First-principles data

## orthorhombic TiNBr (Pmmn, No. 59), cell parameters taken from HfNBr
TASK results
theoretical energy gap: 0.98 eV

## tetragonal Bi2Pd
HSE06 results
V/N: 24.7 Å3/atom
measured: volume = 24.46 Å³/atom (diffraction)